## hexagonal Cu15 Ni1 in P-6m2, No. 187
DFT-r2SCAN results
volume per atom: 11.4 Å^3/atom

## calcium ferrite-type CaAl2O4
DFT-r2SCAN results
volume per atom: 9.4 Å^3/atom
lab value: CaAl2O4 (P21/c): volume 12.76 Å³/atom (diffraction)